First-principles data

Mg₂Cd₂TeSe₃ in Pm, no. 6 | PET-OMAD-S (machine-learned potential) | incompressibility: 45 GPa
AlN (aluminium nitride), [112̄0]–[11̄00] shear strain: +2.25% | CHGNet 0.3.0 (machine-learned potential) | energy relative to the unstrained structure: 1.146 meV/atom | σ_shear: 1.574 GPa
Y₅OSe₄ in I4/m, no. 87 | WC | near-Fermi-level density of states (DOS, window half-width ≈ 0.2 eV): 0.530 states/eV per atom
SrCaMgH₆ in P3m1, no. 156 | AM05 | calculated energy gap: 2.1 eV
Hf₂Zr₂Al₃ in P6/mmm, no. 191, (0001) plane strained biaxially by -1% | LDA | near-Fermi-level density of states (DOS, window half-width ≈ 0.2 eV): 0.552 states/eV per atom
tetrafluoromethane phase II, at 2 GPa | r2SCAN+D3(BJ) | atomic volume: 11 Å³/atom; vs measured: CF4 (C2/c) at ambient pressure: volume 13.28 Å³/atom (diffraction)
Cu₃AsS₄ in P4̄3m, no. 215 | HSEsol | near-Fermi-level density of states (DOS, window half-width ≈ 0.2 eV): 0.109 states/eV per atom
Pd₂CuIn₄ in C2/m, no. 12, at 1 GPa | SG4 | calculated energy gap: 0.0 eV
alpha-AgGaO2 in R-3m, +2.25% biaxial strain in the (0001) plane | HSE06 | electron band mass: 0.35 m₀
RuAgF6 in R-3, +2.4% uniaxial strain along [0001], other dimensions held | r²SCAN | maximum atom-resolved spin moment: 2.113 μ_B
C₂₈H₁₈N₂O₂ in P2₁/c, no. 14, at 1.5 GPa | MN15 | calculated minimum direct band gap: 2.409 eV; vs measured: C28H18N2O2 (P21/c): optical gap 1.7 eV (film, UV-vis absorption edge)
Sr₃MoO₆ in C2/m, no. 12, at 10 GPa | HSE06 | calculated energy gap: 3.8 eV
Ag₅Pd₃ in Amm2, no. 38 | PET-OMat-S (machine-learned potential) | atomic volume: 17 Å³/atom
Bi₂O₂S (bismuth oxysulphide) in Pnnm, no. 58, (100) plane strained biaxially by +1.5% | rSCAN | hole conductivity effective mass (directional harmonic mean): 0.874 m₀
ε-NbN in P63/mmc, at 1.5 GPa | PBEsol+SOC | near-Fermi-level density of states (DOS, window half-width ≈ 0.2 eV): 0.570 states/eV per atom
GdAg₂In in Fm3̄m, no. 225, [110]–[001] shear strain: +2.25% | PBEsol | magnetic moment per atom: 1.8 μB per atom